Computed values

CsLaZr2O6 (Amm2), -3% uniaxial strain along [010]
functional: DFT (r2SCAN)
hole eff. mass (directional harmonic avg.): 1.381 m₀
elastic strain energy: 9.690 meV per atom
uniaxial tensile stress (negative in compression): -7.078 GPa

CsSnF3 (Pm-3m)
functional: WC
theoretical energy band gap: 1.4 eV

orthorhombic Ge1 Si1 (Pmna, orthorhombic), biaxially strained by -3% in the (001) plane
functional: Tersoff (force field)
volume per atom: 21 Å3/atom

trigonal Ag1 Au2 In1 Sn1 (P3m1, trigonal), biaxially strained by -2.4% in the (10-10) plane
functional: PET-OMat-S (machine-learned potential)
volume per atom: 23 Å3/atom

MgZnF4 (Cmmm), +0.8% uniaxial strain along [010]
functional: PET-MAD-S 1.6 (machine-learned potential)
lowest zone-center optical phonon frequency (negative if imaginary): 76.67 cm^-1

IrSb3 (Im-3), -1.6% uniaxial strain along [111]
functional: DFT (r2SCAN)
theoretical energy band gap: 0.4 eV

trigonal N3 Nb1 Ru2 (P-3m1, trigonal)
functional: SevenNet-0 (machine-learned potential)
remark: doubtful: it relaxed to a cell whose proportions differ from the given one's by over 8%
volume per atom: 11 Å3/atom

magnesium oxide, biaxially strained by +1.2% in the (001) plane
functional: DFT-PBE
mass density: 3.439 g/cm3
average distance from each atom to its closest neighbor: 2.107 Å
min. O–1NN distance: 2.107 Å
largest O–ligand distance in the first coordination shell: 2.149 Å
εzz (z normal to the (001) plane): -0.767 %
measured: unstrained MgO (Fm-3m): density 3.58 g/cm³ (Irtran 5)

tetragonal O5 Pb2 Sn2 Te1 (I422, tetragonal), at 2 gigapascals
functional: r²SCAN+rVV10
theoretical energy band gap: 0.0 eV

Si3C (R3m), at 20 GPa
functional: DFT-PBEsol
relative volume change: -15.83 %

PaBr4 (I41/amd)
functional: DFT (r2SCAN)
lowest zone-center optical phonon frequency (negative if imaginary): 14.60 cm^-1

cubic Mg4 O7 Te1 (F-43m, cubic)
functional: PBE0@PBE
theoretical minimum direct band gap: 3.158 eV

orthorhombic tantala (Cmmm, orthorhombic), biaxially strained by -1% in the (001) plane
functional: DFT-PBEsol
volume per atom: 14 Å3/atom
measured: unstrained Ta2O5 (Pmmm): volume 12.73 Å³/atom (diffraction)

VPtS4 (P-3m1), on the lattice of SnPtS4
functional: DFT (LDA)
magnetization M: 0.2 μ_B/atom

trigonal Cd2 Se3 Zn1 (P3m1, trigonal)
functional: DFT-PBEsol
lattice parameter a: 4.186 Å
c-axis length: 20.75 Å
mass density: 5.558 g/cm3
average distance from each atom to its closest neighbor: 2.539 Å

ZrSeTe, sheet, -3% biaxial strain in its plane
functional: vdW-DF-cx
remark: doubtful
workfunction: 4.8 eV

AlB3N2P2 (Pmm2)
functional: PET-OMAD-S (machine-learned potential)
remark: doubtful: it includes the strain energy of another functional's geometry
heat of formation: -0.2 eV/atom

ZrNbCu2 (Pmma)
functional: DFT-PBE
Fermi-level density of states: 1.176 states/eV per atom

Ge2SiC (P3m1)
functional: DFT-PBE
volume per atom: 18 Å3/atom

monoclinic Al6 Nb1 Ta1 (C2/m, monoclinic), biaxially strained by +1% in the (001) plane
functional: DFT-PBEsol
theoretical energy band gap: 0.0 eV

HfSnS4 (P3m1), +1% biaxial strain in the (0001) plane
functional: PBE+D3(BJ)
hole eff. mass (directional harmonic avg.): 0.790 m₀
elastic strain energy: 1.975 meV per atom
mean in-plane normal stress in the tension-positive convention: 1.527 GPa

monoclinic S5 Se3 Sn4 (Cm, monoclinic)
functional: PBE0@PBE
theoretical minimum direct band gap: 2.369 eV
measured: SnS1.25Se0.75 (alloy, P-3m1): optical gap 1.71 eV (300 K, piezoreflectance)

tetragonal indium monotelluride (I4/mcm, tetragonal), at 8 gigapascals
functional: DFT-PBE
remark: doubtful: the k-mesh, or the interpolation on it, may be too coarse
volume per atom: 26 Å3/atom
measured: InTe (Fm-3m) at ambient pressure: volume 29.22 Å³/atom (diffraction)

α-titanium, +0.5% strain applied along the [1-100] axis
functional: DFT-PBE
volume per atom: 17 Å3/atom
measured: unstrained Ti (P63/mmc): volume 17.64 Å³/atom (diffraction)

hexagonal Ge1 Ni4 Si1 (P-6m2, hexagonal), at 5 gigapascals
functional: PET-MAD-S 1.6 (machine-learned potential)
volume per atom: 11 Å3/atom

monoclinic C1 Hf1 N1 Zr1 (Cm, monoclinic)
functional: DFT (r2SCAN)
lattice parameter a: 10.82 Å
unit-cell parameter b: 3.262 Å
c-axis length: 5.649 Å
mass density: 10.01 g/cm3
average distance from each atom to its closest neighbor: 2.289 Å
conventional unit cell angle β: 100.0 °

antifluorite lithium sulfide (Fm-3m, cubic), +2% biaxial strain in (001), no Poisson relaxation
functional: MS2
elastic strain energy: 3.445 meV per atom
mean in-plane normal stress in the tension-positive convention: 2.124 GPa

hexagonal Mo1 S4 W1 (P-6m2, hexagonal), +5.4% shear, axes [1-100] and [0001]
functional: PET-OMAD-S+D3(BJ) (machine-learned potential)
elastic strain energy: 3.102 meV per atom
shear stress: 0.701 GPa

tetragonal Mo1 Nb1 Ru2 (P4mm, tetragonal)
functional: DFT-PBEsol
remark: without LO-TO splitting
maximum zone-center phonon frequency (no LO-TO splitting): 214 cm^-1

Sn2GeSe6 (P-31m)
functional: MACE-MPA-0+D3(BJ) (machine-learned potential)
heat of formation: -0.3 eV/atom

MnSe (P63/mmc)
functional: DFT (LDA)
remark: not the ground state
density of states N(E) averaged over approximately EF ± 0.2 eV: 1.031 states/eV per atom
Fermi-surface average of vF: 2.626 10⁵ m/s
spin polarization near EF: -40.59 %
highest spin magnetic moment among all atomic sites: 2.699 μ_B

tetragonal C1 Hf1 N1 Nb1 (P4/mmm, tetragonal)
functional: DFT-PBEsol
volume per atom: 11 Å3/atom